Crystal  Space group  Case  Theory  Remark  Result  lab value
HMnCl3  P-1, triclinic  -  rVV10  not the ground state  largest spin moment on one atom 4.447 μB  -
HfSnPt2S8  P1, triclinic  point defect Cu_i×, 24-atom supercell, elemental reference states  r2SCAN+D3(BJ)  -  formation energy 0.41 eV  -
ε-InSe  -  -  HSE06+D3  -  lattice constant a 4.029 Å; lattice constant c 17.12 Å  a = 4.005, c = 16.64 Å (X-ray diffraction)
Ga8BiSe7  C2/m, monoclinic  dopants close together  HSE06+D3(BJ)  doubtful  theoretical widest gap near the Fermi level 0.570 eV  -
MoWVSe6  Cm, monoclinic  -  r2SCAN+D3(BJ)  -  magnetic moment 0.11 μB/atom  -
Hf3S5Te  P31m, trigonal  2D form, number of layers: 1  HSE12  -  ionization potential 6.56 eV  -
Hf4ZrS9Te  P3m1, trigonal  point defect V_Hf× (site 1 of 4), 45-atom supercell, elemental reference states  PET-OMat-S (machine-learned potential)  doubtful: it includes the strain energy of another functional's geometry  formation energy 4.16 eV  -
WPd3  Pmmn, orthorhombic  -  SevenNet-0 (machine-learned potential)  without LO-TO splitting  highest zone-center phonon 189 cm-1  -
CeNi2As2  P4/nmm  (100) surface, 8.3 Å film  optPBE-vdW  doubtful: it includes the strain energy of another functional's geometry  surface energy 1.01 J/m2  -
RbAuCl4  C2/c, monoclinic  point defect Pt_Au, 1/6 substitution  N12-SX  doubtful  theoretical widest gap near the Fermi level 1.529 eV  undoped RbAuCl4 (layered ABX4 type, monoclinic, C2/c): optical gap 2.37 eV (powder absorption spectroscopy)
Cd2Zn4STe2Se3  Cm, monoclinic  -  PBEsol  -  electron effective mass 0.08 m_e  -
MgLaNiAl  -  (110) film, about 8 Å thick (on the ordered crystal's own axes), with In for the outermost Al  WC  -  work function 3.66 eV  -
Al3NP2  P3m1, trigonal  point defect V_P× (site 1 of 4), 48-atom supercell, elemental reference states  TM  doubtful: it includes the strain energy of another functional's geometry  formation energy 2.79 eV  -
Cr2InCl6(11-20) slab  P-31m, trigonal  d_slab = 12.4 Å  HISS  doubtful: this k-mesh is coarse for a metal  electron affinity 5.40 eV  -
V3Al  P4/mmm  (110) surface, 10.8 Å film  SOGGA  doubtful: it includes the strain energy of another functional's geometry  surface energy 2.65 J/m2  -
Hg5ZnTe6  P3m1, trigonal  point defect In_Hg (site 3 of 5), 1/15 substitution  PET-OMAD-S (machine-learned potential)  -  substitution energy -0.34 eV  -
Al4CO4  Cmc21, orthorhombic  point defect Ni_Al (site 2 of 3), 1/24 substitution  r2SCAN+rVV10  -  net spin moment of the cell 3 μB; largest spin moment on one atom 1.844 μB  -
CdZnS2  -  (110) film, about 10 Å thick ({21-30} on the underlying hexagonal axes)  PBEsol  -  lattice constant a 6.456 Å; lattice constant b 10.45 Å; mean distance to the nearest neighbour 2.321 Å; height between the outermost atoms 10.43 Å  -
MgCdZnS3  Imm2  (100) surface, 7.9 Å film  HSE06  -  ionization potential 6.72 eV  -
SrPdAu4  P-6m2, hexagonal  point defect V_Au× (6-fold site), 36-atom supercell, elemental reference states  optB88-vdW  doubtful: it includes the strain energy of another functional's geometry  formation energy 0.55 eV  -
In3As2P  Cmc21, orthorhombic  -  r2SCAN  -  bulk modulus 61 GPa  -
La6CuSe5(010) slab  C2/m, monoclinic  d_slab = 12.7 Å  r2SCAN  -  density of states within about 0.2 eV of the Fermi level 0.601 states/eV per atom  -
MgZn7S5Se3  P3m1  neutral Se vacancy (site 2 of 3), 48-atom cell, from the pure elements  PET-OMAD-S (machine-learned potential)  -  formation energy 3.02 eV  -
ZrNi4In  F-43m  Sn substituting for In, 12.5% Sn  LDA  -  density of states within about 0.4 eV of the Fermi level 0.858 states/eV per atom  -